crystal & space group & case & functional & remark & result & measured \\
\hline
AlGeO3 & P-31m & - & HSE06 & - & calculated energy band gap 5.1 eV & - \\
Cu$_5$AgAl$_2$ & P4/mmm & - & HISS+SOC & - & calculated energy band gap 0.0 eV & - \\
GaInAu$_2$Te$_4$ & I$\bar{4}$2m & in the unit cell of Ag$_2$InGaTe$_4$ & vdW-DF2 & - & calculated energy band gap 0.0 eV & - \\
MnP-type palladium monosilicide & Pnma & (100) in-plane biaxial strain of -1.2% & PET-OMat-S (machine-learned potential) & - & ΔE vs. the undeformed cell 2.719 meV per atom; half-trace of the in-plane stress tensor (compression negative) -2.381 GPa & - \\
Al$_3$FeZrY & R3m & - & HSE06 & - & calculated energy band gap 0.0 eV & - \\
GaK$_2$Cs$_2$I$_5$ & C2 & - & r²SCAN0 & doubtful: it includes the strain energy of another functional's geometry & alloy formation enthalpy from the I4 parent compounds K$_4$GaI$_5$ and Cs$_4$GaI$_5$ 14.42 meV per atom & - \\
CuRuZrSc & F$\bar{4}$3m & - & PBEsol & - & min. optical phonon freq. at Γ (imag. as negative) 121.0 1/cm; λ 0.437; conduction-electron mean free path at 300 K 5.241 nm & - \\
Pd$_3$WMo$_2$Hf$_6$ & Cmmm & - & SevenNet-l3i5 (machine-learned potential) & - & V/N 18 Å³ per atom & - \\
AgSb$_2$Sn & P4mm & - & r2SCAN & - & theoretical density 7.937 g/cm^3; average distance from each atom to its closest neighbor 3.132 Å; a 3.453 Å; c-axis lattice parameter 8.248 Å; mean bond length between the Sb site and its 12 nearest neighbours 3.328 Å & - \\
Sc6P3TeSe2 & C2/m & - & SevenNet-0 (machine-learned potential) & without LO-TO splitting & maximum zone-center phonon frequency (no LO-TO splitting) 302 1/cm & - \\
BaSi6N8O & Imm2 & -3.6% biaxial strain in the (001) plane & r2SCAN & - & V/N 11 Å³ per atom & - \\
C4O6 & P21/c & at 2 GPa & r²SCAN+D3(BJ) & without LO-TO splitting & maximum zone-center phonon frequency (no LO-TO splitting) 1920 1/cm & - \\
Ga$_3$InAs$_4$ & Pmm2 & - & PET-OMAD-S (machine-learned potential) & without LO-TO splitting & maximum zone-center phonon frequency (no LO-TO splitting) 255 1/cm & - \\
AlInPAs & P3m1 & under uniaxial strain of -3% in the [1$\bar{1}$00] direction & DSH & - & calculated minimum direct energy gap 2.018 eV & - \\
Na$_2$RbH$_3$ & Immm & in the unit cell of CsNa$_2$H$_3$ & PBEsol & - & total (electronic + ionic) dielectric constant 12 & - \\
Pt$_9$NiMn$_2$ & P$\bar{3}$m1 & (0001) in-plane biaxial strain of +1.6% & v2-sregTM & - & total magnetic moment per atom 0.8 μ_B/atom & - \\
cuprous aluminum tetrachloride & I$\bar{4}$ & - & PET-OMAD-S+D3(BJ) (machine-learned potential) & doubtful: it relaxed to a cell whose proportions differ from the given one's by over 8% & V/N 22 Å³ per atom & CuAlCl4 (Pna21): volume = 25.06 Å³/atom (293 K, diffraction) \\
TlKH$_2$Br$_4$ & I422 & - & B3LYP & without LO-TO splitting & maximum zone-center phonon frequency (no LO-TO splitting) 739 1/cm & - \\
rhombohedral KNbO3 & R3m & - & LDA & doubtful & directionally averaged hole effective mass (harmonic mean) 1.427 m_e & - \\
SnHgCu$_2$Te$_4$ & I$\bar{4}$2m & (001) in-plane biaxial strain of +2.25% & r2SCAN & - & a 6.399 Å; c-axis lattice parameter 12.02 Å; theoretical density 6.454 g/cm^3; average distance from each atom to its closest neighbor 2.662 Å; smallest first-neighbour distance of tin 2.819 Å; longest Sn–X distance (X = first-shell neighbor) 2.819 Å & unstrained SnHgCu2Te4 (stannite, I-42m): a = 6.191, c = 12.263 Å (300 K); unstrained SnHgCu2Te4 (tetragonal, I-42m): density = 6.81 g/cm³ (calculated from lattice parameters, X-ray diffraction) \\
A15 PtTi$_3$ & - & [001], [110] shear strain component = +1.5% & EAM (force field) & - & min. optical phonon freq. at Γ (imag. as negative) 67.98 1/cm & - \\
Ni$_2$MnO$_6$ & P$\bar{3}$1m & - & MGGAC & doubtful & directionally averaged hole effective mass (harmonic mean) 3.560 m_e & - \\
titanium orthosilicate & Cmmm & [010], [001] shear strain component = +3% & BLYP & - & ΔE vs. the undeformed cell 3.000 meV per atom; tangential stress 3.298 GPa & - \\
CaTiF6 & Fm-3m & -1% uniaxial strain along [110] & r2SCAN & without LO-TO splitting & maximum zone-center phonon frequency (no LO-TO splitting) 656 1/cm & - \\
Ca$_3$SbBrCl$_2$ & P4/mmm & - & r²SCAN+D4 & - & min. optical phonon freq. at Γ (imag. as negative) 42.46 1/cm; average ε$_∞$ 4.300; n$_∞$ (orientational average) 2.074 & - \\
NaRb2TlI6 & R-3 & - & PBEsol & - & min. optical phonon freq. at Γ (imag. as negative) 21.68 1/cm & - \\
Ag$_2$La$_2$Mg$_2$Si$_3$Ge & C2 & - & PET-MAD-S 1.6 (machine-learned potential) & - & V/N 21 Å³ per atom & - \\
In$_2$BP$_3$ & I$\bar{4}$m2 & (001) in-plane biaxial strain of -1.5% & HSE06 & - & calculated minimum direct energy gap 1.140 eV & - \\
Hg$_2$SeTe & P3m1 & under uniaxial strain of +0.75% in the [1$\bar{1}$00] direction & PBEsol & without LO-TO splitting & maximum zone-center phonon frequency (no LO-TO splitting) 166 1/cm & - \\
AgTi & P4/mmm & - & PET-OMAD-S (machine-learned potential) & - & max. Γ phonon freq. (computed cell) 251.5 1/cm & - \\
SnSi$_4$C & Imm2 & at 4 gigapascals & PBEsol & without LO-TO splitting & maximum zone-center phonon frequency (no LO-TO splitting) 570 1/cm & - \\
Mo$_2$VTi$_2$ & R$\bar{3}$m & - & PBEsol & - & (ρλ)_ab 7.173 10⁻¹⁶ Ω m²; c-axis resistivity scaling figure of merit (ρ$_{0λ}$) 6.927 10⁻¹⁶ Ω m²; Poisson's ratio (Hill) 0.372; polycrystalline longitudinal sound velocity 5.791 km s⁻¹; polycrystalline transverse sound velocity 2.611 km s⁻¹; θ$_D$ from elastic constants 355.6 K & - \\